Computed values

crystal, symmetry, system, measured, theory, remark, highest zone-center phonon [cm⁻¹]
Rb2CuBr3Cl, Amm2, on the lattice of Rb2AgBr3Cl, -, MACE-MPA-0 (machine-learned potential), without LO-TO splitting, 254
BiCuIn, "P63mc, #186", using the AuInBi cell parameters, -, PBEsol, without LO-TO splitting, 131
As2O8SrZr, "C2/m, #12", at a pressure of 12 GPa, -, r²SCAN, without LO-TO splitting, 963
scandium niobate, "C2/c, #15", -, -, PBEsol, without LO-TO splitting, 797
cubic hafnium(IV) nitride, -, -3% axial strain in the [110] direction, -, PBEsol, without LO-TO splitting, 692
Hf2Bi, I4/mmm, -, -, r²SCAN, without LO-TO splitting, 169
ordered CdS0.5Se0.5, "I-42d, #122", -, -, HSE06, without LO-TO splitting, 274
GaIrSr2, "R3m, #160", -, -, PBEsol, without LO-TO splitting, 221
MgPb2Se4Sn, "C2/m, #12", at a pressure of 3 GPa, -, HSE06, without LO-TO splitting, 213
sodium hydrosulfide, "P21/m, #11", using the NaHSe cell parameters, -, LDA, without LO-TO splitting, 2473
cubic ruthenium ditelluride, -, at a pressure of 2 GPa, "RuTe2 (Pa-3) at ambient pressure: highest zone-centre phonon = 247 cm⁻¹ (single crystal, 80 K, far-infrared reflectance peak)", r²SCAN, without LO-TO splitting, 236
AuPt5, "P4/mmm, #123", +2.4% isotropic strain within the (001) plane, -, BEEF-vdW, without LO-TO splitting, 170
Fr2Mn2BrCl5, Amm2, "+2.4% uniaxial strain along [100], other dimensions held", -, HSE06, not the ground state; without LO-TO splitting, 259
HfI6Ru, "P-31m, #162", +1.5% isotropic strain within the (0001) plane, -, HSE06+D3, without LO-TO splitting, 208
CdMgSTe, Pmm2, -, -, r²SCAN, without LO-TO splitting, 316
Mn2FeC6As6, P-31m, -, -, PBEsol, without LO-TO splitting, 1082
yttrium scandate, "R3c, #161", -, -, PBEsol, without LO-TO splitting, 640
Li4PbRh4Si3, "I4mm, #107", -, -, PBEsol, without LO-TO splitting, 438
CGe2PbSi2, "Imm2, #44", using the SnSi2CGe2 cell parameters, -, PBEsol, without LO-TO splitting, 531
MgHg2Te3, Imm2, at 2 GPa, -, r²SCAN, without LO-TO splitting, 267
CaMgTe2, "P4/mmm, #123", -, -, r²SCAN, without LO-TO splitting, 201
SSeZr, "P3m1, #156", -, -, rVV10, without LO-TO splitting, 316
C6HfSi3Ta2, "P3m1, #156", -, -, PBEsol, without LO-TO splitting, 762
AlTi2, "P63/mmc, #194", -, -, PET-OMat-S (machine-learned potential), without LO-TO splitting, 346
CrGeS2, "R-3m, #166", using the CrSnS2 cell parameters, -, r²SCAN, without LO-TO splitting, 315
Ag3FO4S, "P-43m, #215", -1% axial strain in the [110] direction, -, HSE06, without LO-TO splitting, 1087
MgPb2Sn2Te5, "R3m, #160", -, -, SevenNet-l3i5 (machine-learned potential), without LO-TO splitting, 173
LaIrH6, R-3m, -, -, r²SCAN, without LO-TO splitting, 2157
Cu3Pt2, "R-3m, #166", -, -, MEAM (force field), without LO-TO splitting, 189
HfN2Sc2, "Immm, #71", -, -, PBEsol, without LO-TO splitting, 546
ordered In0.5Ga0.5As0.5Sb0.5, "P-4m2, #115", -, -, HSE06, without LO-TO splitting, 243
GdRu2, "Fd-3m, #227", using the GdFe2 cell parameters, -, r²SCAN, without LO-TO splitting, 296